In the lab, MgF2 (P42/mnm) shows a static permittivity of 5.1. At the DFT (PBEsol) level, fluorite-type magnesium fluoride (Fm-3m) shows an εs of 9.9. At the DFT (PBEsol) level, GeSiO4 (Cmmm) (-1.6% uniaxial strain along [100]) shows an εs of 12.0. At the DFT (PBEsol) level, hexagonal AgCs3O (P63/mmc) shows an εs of 11.5. When ScN (Fm-3m) is measured, the static permittivity is 29.5 (film, spectroscopic ellipsometry). According to DFT (PBE), zinc-blende scandium mononitride has an εs of 13.4.